Calculated properties

Q: What does r2SCAN give for Ca$_2$MnSbO$_6$ in #11?
A: The largest atomic magnetic moment is 3.26 μ_B, the magnetization is 0.00 T and the energy of the lowest non-ferromagnetic order relative to the ferromagnetic state is -8 meV per magnetic atom.

Task: estimate the r²SCAN+U result for La$_2$NiCrO$_6$ in #14.
Answer: largest atomic magnetic moment 1.75 μ_B, magnetization 0.40 T and energy of the lowest non-ferromagnetic order relative to the ferromagnetic state 8 meV per magnetic atom

Task: estimate the r²SCAN+U result for Cd6FeO8 in I4/mmm.
Answer: largest atomic magnetic moment 3.42 μ_B, magnetization 0.23 T and energy of the lowest non-ferromagnetic order relative to the ferromagnetic state 2 meV per magnetic atom

Q: What does PBE give for GaVO$_3$ in #161?
A: The largest atomic magnetic moment is 1.52 μ_B, the magnetization is 0.46 T, the magnitude of the spin polarisation P at the Fermi energy is 100 % and the energy of the lowest non-ferromagnetic order relative to the ferromagnetic state is 46 meV per magnetic atom.

Q: What does r2SCAN give for Sc5As3P in P4/nmm (remark: the magnetic order is undecided)?
A: The largest atomic magnetic moment is 0.34 μ_B and the magnitude of the spin polarisation P at the Fermi energy is 12 %.

Q: What does r²SCAN+U give for vanadium(III) oxyfluoride in #31?
A: The largest atomic magnetic moment is 1.54 μ_B, the magnetization is 0.71 T and the energy of the lowest non-ferromagnetic order relative to the ferromagnetic state is 19 meV per magnetic atom.

Task: estimate the r²SCAN+rVV10 result for europous chloride in #189.
Answer: largest atomic magnetic moment 6.88 μ_B, magnetization 1.12 T and energy of the lowest non-ferromagnetic order relative to the ferromagnetic state 2 meV per magnetic atom

Q: What does r²SCAN+rVV10 give for KIrTaO$_6$ in #44?
A: The largest atomic magnetic moment is 0.98 μ_B, the magnetization is 0.00 T and the energy of the lowest non-ferromagnetic order relative to the ferromagnetic state is -32 meV per magnetic atom.

Task: estimate the r2SCAN result for La$_4$Cu$_3$RuO$_{12}$ in #2.
Answer: largest atomic magnetic moment 1.47 μ_B, magnetization 0.14 T and magnitude of the spin polarisation P at the Fermi energy 45 %

Q: What does r2SCAN give for CsOs(PO$_4$)$_2$ in #147?
A: The largest atomic magnetic moment is 1.33 μ_B, the magnetization is 0.00 T and the energy of the lowest non-ferromagnetic order relative to the ferromagnetic state is -30 meV per magnetic atom.

Q: What does r2SCAN give for GdIr$_2$B$_2$ in #139?
A: The largest atomic magnetic moment is 7.07 μ_B, the magnetization is 1.16 T, the magnitude of the spin polarisation P at the Fermi energy is 5 % and the energy of the lowest non-ferromagnetic order relative to the ferromagnetic state is 2 meV per magnetic atom.

Q: What does r2SCAN give for LaThAl$_2$ in #119 (remark: the magnetic order is undecided)?
A: The largest atomic magnetic moment is 0.19 μ_B, the magnetization is 0.00 T, the magnitude of the spin polarisation P at the Fermi energy is 0.0 % and the energy of the lowest non-ferromagnetic order relative to the ferromagnetic state is -1.2 meV per magnetic atom.

Q: What does r²SCAN+rVV10 give for BiPd$_2$AuO$_6$ in #65?
A: The largest atomic magnetic moment is 0.33 μ_B, the magnetization is 0.00 T, the magnitude of the spin polarisation P at the Fermi energy is 0.0 % and the energy of the lowest non-ferromagnetic order relative to the ferromagnetic state is -14.4 meV per magnetic atom.

Q: What does PBE give for V$_{11}$Ga$_2$Al$_3$ in #35?
A: The largest atomic magnetic moment is 0.35 μ_B, the magnetization is 0.07 T, the magnitude of the spin polarisation P at the Fermi energy is 5 % and the energy of the lowest non-ferromagnetic order relative to the ferromagnetic state is 6 meV per magnetic atom.

Task: estimate the r2SCAN result for Hf$_2$Fe$_3$P in #194.
Answer: largest atomic magnetic moment 2.10 μ_B, magnetization 0.00 T, magnitude of the spin polarisation P at the Fermi energy 0.0 % and energy of the lowest non-ferromagnetic order relative to the ferromagnetic state 0.0 meV per magnetic atom

Q: What does PBE give for dicobalt titanate in #74?
A: The largest atomic magnetic moment is 2.22 μ_B, the magnetization is 0.03 T, the magnitude of the spin polarisation P at the Fermi energy is 20 % and the energy of the lowest non-ferromagnetic order relative to the ferromagnetic state is -67 meV per magnetic atom.
Measurements on Co2TiO4 (alloy, Fd-3m) find an ordered moment of 2.11 μB (for Co, 1.6 K, neutron powder diffraction).

Task: estimate the r²SCAN+U result for PbFe2F6 in C2/c.
Answer: largest atomic magnetic moment 3.44 μ_B, magnetization 0.72 T and energy of the lowest non-ferromagnetic order relative to the ferromagnetic state 1 meV per magnetic atom

Q: What does r2SCAN give for NaFeMoO$_5$ in #15?
A: The largest atomic magnetic moment is 3.61 μ_B, the magnetization is 0.00 T and the energy of the lowest non-ferromagnetic order relative to the ferromagnetic state is -254 meV per magnetic atom.

Q: What does r2SCAN give for MnCrF$_4$ in #12?
A: The largest atomic magnetic moment is 4.18 μ_B, the magnetization is 0.15 T and the energy of the lowest non-ferromagnetic order relative to the ferromagnetic state is -14 meV per magnetic atom.

Q: What does r2SCAN give for iron monoantimonide in #63?
A: The largest atomic magnetic moment is 2.52 μ_B, the magnetization is 0.00 T and the magnitude of the spin polarisation P at the Fermi energy is 0.0 %.

Task: estimate the r²SCAN+U result for Mg3W2Cl12 in P-31m.
Answer: largest atomic magnetic moment 1.92 μ_B, magnetization 0.00 T and energy of the lowest non-ferromagnetic order relative to the ferromagnetic state -22 meV per magnetic atom

Task: estimate the r²SCAN+U result for CrV7O8 in C2/m.
Answer: largest atomic magnetic moment 2.99 μ_B, magnetization 0.00 T and energy of the lowest non-ferromagnetic order relative to the ferromagnetic state -292 meV per magnetic atom

Q: What does r2SCAN give for NaCuFe$_4$O$_8$ in #160?
A: The largest atomic magnetic moment is 3.84 μ_B, the magnetization is 0.92 T and the energy of the lowest non-ferromagnetic order relative to the ferromagnetic state is -139 meV per magnetic atom.

Task: estimate the r2SCAN result for Sr3Ni2O5F2 in I4/mmm.
Answer: largest atomic magnetic moment 0.73 μ_B, magnetization 0.00 T, magnitude of the spin polarisation P at the Fermi energy 0.0 % and energy of the lowest non-ferromagnetic order relative to the ferromagnetic state -96 meV per magnetic atom